## zinc blende BeS (F-43m, #216)
a calculation of effective masses (r²SCAN on HSE06's structure, without spin-orbit coupling) results
smallest principal effective mass of holes: 0.67 m_e
m_h* along the heaviest direction: 0.67 m_e
VB1–VB2 splitting at the VBM: 0.00 eV
minimum vertical separation between the two lowest conduction bands near the CBM (r2SCAN): 1.76 eV
minimum VB1–VB2 splitting over states near the VBM: 0.00 eV

## ZnSiAs2 (Pna21)
a calculation of effective masses (r²SCAN on HSE06's structure, without spin-orbit coupling) results
smallest principal effective mass of holes: 0.20 m_e
m_h* along the heaviest direction: 1.00 m_e
VB1–VB2 splitting at the VBM: 0.12 eV
smallest splitting between the lowest and next conduction bands near the conduction band minimum: 0.26 eV
minimum VB1–VB2 splitting over states near the VBM: 0.04 eV
energy separation between the CBM and the opposite-spin conduction band edge: 0.00 eV

## orthorhombic TlAgS (Pnma, #62)
a calculation of effective masses (r²SCAN on HSE06's structure, without spin-orbit coupling) results
smallest principal effective mass of holes: 0.56 m_e
m_h* along the heaviest direction: 2.53 m_e
VB1–VB2 splitting at the VBM: 0.11 eV
smallest splitting between the lowest and next conduction bands near the conduction band minimum: 0.44 eV
minimum VB1–VB2 splitting over states near the VBM: 0.05 eV
larger of the average electron and hole effective masses in r2SCAN: 0.79 m_e

## spinel ZnGa2O4
a calculation of effective masses (r²SCAN on HSE06's structure, without spin-orbit coupling) results
smallest principal effective mass of holes: 2.07 m_e
m_h* along the heaviest direction: 2.07 m_e
VB1–VB2 splitting at the VBM: 0.37 eV
smallest splitting between the lowest and next conduction bands near the conduction band minimum: 3.54 eV
minimum VB1–VB2 splitting over states near the VBM: 0.00 eV
energy separation between the CBM and the opposite-spin conduction band edge: 0.00 eV

## zinc blende CdS (F-43m, #216)
a calculation of effective masses (r²SCAN on HSE06's structure, without spin-orbit coupling) results
smallest principal effective mass of holes: 0.88 m_e
m_h* along the heaviest direction: 0.88 m_e
VB1–VB2 splitting at the VBM: 0.00 eV
minimum vertical separation between the two lowest conduction bands near the CBM (r2SCAN): 5.00 eV
minimum VB1–VB2 splitting over states near the VBM: 0.00 eV
expt.: CdS (wurtzite, zincblende): hole mass 0.8 m_e (300 K)

## tetragonal ThCdAsN (P4/nmm, #129)
a calculation of effective masses (r²SCAN on HSE06's structure, without spin-orbit coupling) results
smallest principal effective mass of holes: 0.27 m_e
m_h* along the heaviest direction: 0.55 m_e
VB1–VB2 splitting at the VBM: 0.00 eV
smallest splitting between the lowest and next conduction bands near the conduction band minimum: 0.12 eV
minimum VB1–VB2 splitting over states near the VBM: 0.00 eV
larger of the average electron and hole effective masses in r2SCAN: 0.33 m_e

## orthorhombic Ga4AlN5 (Imm2, #44)
a calculation of effective masses (r²SCAN on HSE06's structure, without spin-orbit coupling) results
smallest principal effective mass of holes: 0.39 m_e
m_h* along the heaviest direction: 10.53 m_e
VB1–VB2 splitting at the VBM: 0.32 eV
smallest splitting between the lowest and next conduction bands near the conduction band minimum: 2.04 eV
minimum VB1–VB2 splitting over states near the VBM: 0.01 eV

## monoclinic HgWO4 (C2/c, #15)
a calculation of effective masses (r²SCAN on HSE06's structure, without spin-orbit coupling) results
smallest principal effective mass of holes: 0.77 m_e
m_h* along the heaviest direction: 2.61 m_e
VB1–VB2 splitting at the VBM: 0.17 eV
smallest splitting between the lowest and next conduction bands near the conduction band minimum: 0.10 eV
minimum VB1–VB2 splitting over states near the VBM: 0.00 eV

## alpha-AgSbS2 (C2/c)
a calculation of effective masses (r²SCAN on HSE06's structure, without spin-orbit coupling) results
smallest principal effective mass of holes: 1.19 m_e
m_h* along the heaviest direction: 2.42 m_e
VB1–VB2 splitting at the VBM: 0.29 eV
smallest splitting between the lowest and next conduction bands near the conduction band minimum: 0.21 eV
minimum VB1–VB2 splitting over states near the VBM: 0.07 eV
larger of the average electron and hole effective masses in r2SCAN: 1.53 m_e

## rock salt MgO
a calculation of effective masses (r²SCAN on HSE06's structure, without spin-orbit coupling) results
smallest principal effective mass of holes: 2.24 m_e
m_h* along the heaviest direction: 2.24 m_e
VB1–VB2 splitting at the VBM: 0.00 eV
smallest splitting between the lowest and next conduction bands near the conduction band minimum: 5.00 eV
minimum VB1–VB2 splitting over states near the VBM: 0.00 eV

## HgIn2Se4 (C2/m)
a calculation of effective masses (r²SCAN on HSE06+D3's structure, without spin-orbit coupling) results
smallest principal effective mass of holes: 0.22 m_e
m_h* along the heaviest direction: 5.67 m_e
VB1–VB2 splitting at the VBM: 0.16 eV
smallest splitting between the lowest and next conduction bands near the conduction band minimum: 0.68 eV
minimum VB1–VB2 splitting over states near the VBM: 0.01 eV

## β-Mg3As2
a calculation of effective masses (r²SCAN on HSE06's structure, without spin-orbit coupling) results
smallest principal effective mass of holes: 0.13 m_e
m_h* along the heaviest direction: 1.35 m_e
VB1–VB2 splitting at the VBM: 0.54 eV
smallest splitting between the lowest and next conduction bands near the conduction band minimum: 0.57 eV
minimum VB1–VB2 splitting over states near the VBM: 0.45 eV

## orthorhombic LiTlSe (Pnma, #62)
DFT-r2SCAN results
smallest principal effective mass of holes: 0.44 m_e
m_h* along the heaviest direction: 1.42 m_e
valence-band DOS effective mass: 1.11 m_e
VB1–VB2 splitting at the VBM: 0.62 eV
minimum VB1–VB2 splitting over states near the VBM: 0.26 eV
depth of the highest opposite-spin valence state below the valence band maximum: 0.00 eV

## BaSrHfGeO6 (F-43m)
a calculation of effective masses (r²SCAN on HSE06's structure, without spin-orbit coupling) results
smallest principal effective mass of holes: 1.95 m_e
m_h* along the heaviest direction: 1.95 m_e
VB1–VB2 splitting at the VBM: 0.00 eV
smallest splitting between the lowest and next conduction bands near the conduction band minimum: 0.56 eV
minimum VB1–VB2 splitting over states near the VBM: 0.00 eV

## monoclinic KLiZn3O4 (Cm, #8)
a calculation of effective masses (r²SCAN on HSE06's structure, without spin-orbit coupling) results
smallest principal effective mass of holes: 1.05 m_e
m_h* along the heaviest direction: 6.59 m_e
VB1–VB2 splitting at the VBM: 0.05 eV
smallest splitting between the lowest and next conduction bands near the conduction band minimum: 4.07 eV
minimum VB1–VB2 splitting over states near the VBM: 0.02 eV

## orthorhombic SnS (Pnma, #62)
a calculation of effective masses (r²SCAN on HSE06+D3's structure, without spin-orbit coupling) results
smallest principal effective mass of holes: 0.19 m_e
m_h* along the heaviest direction: 1.91 m_e
VB1–VB2 splitting at the VBM: 0.39 eV
smallest splitting between the lowest and next conduction bands near the conduction band minimum: 0.63 eV
minimum VB1–VB2 splitting over states near the VBM: 0.00 eV
expt.: hole mass 0.95 m_e (orthorhombic, density-of-states)

## wurtzite-derived Zn2SbN3
a calculation of effective masses (r²SCAN on HSE06's structure, without spin-orbit coupling) results
smallest principal effective mass of holes: 1.21 m_e
m_h* along the heaviest direction: 2.85 m_e
VB1–VB2 splitting at the VBM: 0.02 eV
smallest splitting between the lowest and next conduction bands near the conduction band minimum: 2.53 eV
minimum VB1–VB2 splitting over states near the VBM: 0.00 eV
larger of the average electron and hole effective masses in r2SCAN: 1.55 m_e

## cubic Ba2PbWO6 (Fm-3m, #225)
a calculation of effective masses (r²SCAN on HSE06's structure, without spin-orbit coupling) results
smallest principal effective mass of holes: 0.37 m_e
m_h* along the heaviest direction: 0.37 m_e
VB1–VB2 splitting at the VBM: 1.96 eV
smallest splitting between the lowest and next conduction bands near the conduction band minimum: 0.65 eV
minimum VB1–VB2 splitting over states near the VBM: 1.84 eV

## orthorhombic CsCuO (Cmcm, #63)
a calculation of effective masses (r²SCAN on HSE06's structure, without spin-orbit coupling) results
smallest principal effective mass of holes: 0.36 m_e
m_h* along the heaviest direction: 11.79 m_e
VB1–VB2 splitting at the VBM: 0.13 eV
smallest splitting between the lowest and next conduction bands near the conduction band minimum: 0.09 eV
minimum VB1–VB2 splitting over states near the VBM: 0.06 eV

## trigonal W2MoSe4S2 (P3m1, #156)
r²SCAN+D4 results
smallest principal effective mass of holes: 0.50 m_e
VB1–VB2 splitting at the VBM: 0.21 eV
average in-plane hole effective mass: 0.50 m_e

## rhombohedral CaGeO3 (R-3c, #167)
a calculation of effective masses (r²SCAN on HSE06's structure, without spin-orbit coupling) results
smallest principal effective mass of holes: 1.61 m_e
m_h* along the heaviest direction: 1.95 m_e
VB1–VB2 splitting at the VBM: 0.92 eV
smallest splitting between the lowest and next conduction bands near the conduction band minimum: 3.98 eV
minimum VB1–VB2 splitting over states near the VBM: 0.52 eV

## hexagonal KBaSb (P-62m, #189)
a calculation of effective masses (r²SCAN on HSE06's structure, without spin-orbit coupling) results
smallest principal effective mass of holes: 0.195 m_e
m_h* along the heaviest direction: 2.538 m_e
VB1–VB2 splitting at the VBM: 0.30 eV
highest conduction- or valence-band effective mass m* in any direction: 2.54 m_e

## RbZn4P3 (P4/mmm)
a calculation of effective masses (r²SCAN on HSE06's structure, without spin-orbit coupling) results
smallest principal effective mass of holes: 0.53 m_e
m_h* along the heaviest direction: 7.76 m_e
VB1–VB2 splitting at the VBM: 0.00 eV
smallest splitting between the lowest and next conduction bands near the conduction band minimum: 1.23 eV
minimum VB1–VB2 splitting over states near the VBM: 0.00 eV
larger of the average electron and hole effective masses in r2SCAN: 0.77 m_e

## MgCN2 (R-3m)
a calculation of effective masses (r²SCAN on HSE06's structure, without spin-orbit coupling) results
smallest principal effective mass of holes: 1.43 m_e
m_h* along the heaviest direction: 1.69 m_e
VB1–VB2 splitting at the VBM: 0.00 eV
smallest splitting between the lowest and next conduction bands near the conduction band minimum: 3.02 eV
minimum VB1–VB2 splitting over states near the VBM: 0.00 eV

## rhombohedral Rb2Sn2O3 (R-3m, #166)
a calculation of effective masses (r²SCAN on HSE06's structure, without spin-orbit coupling) results
smallest principal effective mass of holes: 0.25 m_e
m_h* along the heaviest direction: 0.37 m_e
VB1–VB2 splitting at the VBM: 2.34 eV
smallest splitting between the lowest and next conduction bands near the conduction band minimum: 0.00 eV
minimum VB1–VB2 splitting over states near the VBM: 2.24 eV

## hexagonal MgGa2N2 (P6_3/mmc, #194)
a calculation of effective masses (r²SCAN on HSE06's structure, without spin-orbit coupling) results
smallest principal effective mass of holes: 0.18 m_e
m_h* along the heaviest direction: 6.19 m_e
VB1–VB2 splitting at the VBM: 0.79 eV
smallest splitting between the lowest and next conduction bands near the conduction band minimum: 0.67 eV
minimum VB1–VB2 splitting over states near the VBM: 0.69 eV

## defect chalcopyrite CdGa2S4 (I-4, #82)
a calculation of effective masses (r²SCAN on HSE06's structure, without spin-orbit coupling) results
smallest principal effective mass of holes: 1.25 m_e
m_h* along the heaviest direction: 1.41 m_e
VB1–VB2 splitting at the VBM: 0.04 eV
smallest splitting between the lowest and next conduction bands near the conduction band minimum: 1.21 eV
minimum VB1–VB2 splitting over states near the VBM: 0.00 eV
expt.: hole mass 0.59 m_e (single crystal, 10 K, analysis of measured exciton spectra)

## triclinic CuTe2I (P1, #1)
a calculation of effective masses (r²SCAN on HSE06+D3's structure, without spin-orbit coupling) results
smallest principal effective mass of holes: 0.49 m_e
m_h* along the heaviest direction: 9.37 m_e
VB1–VB2 splitting at the VBM: 0.15 eV
smallest splitting between the lowest and next conduction bands near the conduction band minimum: 0.36 eV
minimum VB1–VB2 splitting over states near the VBM: 0.06 eV

## trigonal Na2Al2O(BO3)2 (P-3m1, #164)
a calculation of effective masses (r²SCAN on HSE06's structure, without spin-orbit coupling) results
smallest principal effective mass of holes: 1.11 m_e
VB1–VB2 splitting at the VBM: 0.02 eV
smallest splitting between the lowest and next conduction bands near the conduction band minimum: 2.34 eV
minimum VB1–VB2 splitting over states near the VBM: 0.01 eV

## double perovskite Ba2ScSbO6
a calculation of effective masses (r²SCAN on HSE06's structure, without spin-orbit coupling) results
smallest principal effective mass of holes: 2.00 m_e
m_h* along the heaviest direction: 2.00 m_e
VB1–VB2 splitting at the VBM: 0.00 eV
smallest splitting between the lowest and next conduction bands near the conduction band minimum: 0.92 eV
minimum VB1–VB2 splitting over states near the VBM: 0.00 eV
energy separation between the CBM and the opposite-spin conduction band edge: 0.00 eV

## tetragonal Li5Al3Si2P2 (I-4m2, #119)
a calculation of effective masses (r²SCAN on HSE06's structure, without spin-orbit coupling) results
smallest principal effective mass of holes: 0.36 m_e
m_h* along the heaviest direction: 0.61 m_e
VB1–VB2 splitting at the VBM: 0.00 eV
smallest splitting between the lowest and next conduction bands near the conduction band minimum: 0.04 eV
minimum VB1–VB2 splitting over states near the VBM: 0.00 eV
energy separation between the CBM and the opposite-spin conduction band edge: 0.00 eV

## monoclinic Tl2Si2O7 (C2/m, #12)
a calculation of effective masses (r²SCAN on HSE06's structure, without spin-orbit coupling) results
smallest principal effective mass of holes: 0.99 m_e
m_h* along the heaviest direction: 6.61 m_e
VB1–VB2 splitting at the VBM: 0.36 eV
smallest splitting between the lowest and next conduction bands near the conduction band minimum: 2.76 eV
minimum VB1–VB2 splitting over states near the VBM: 0.26 eV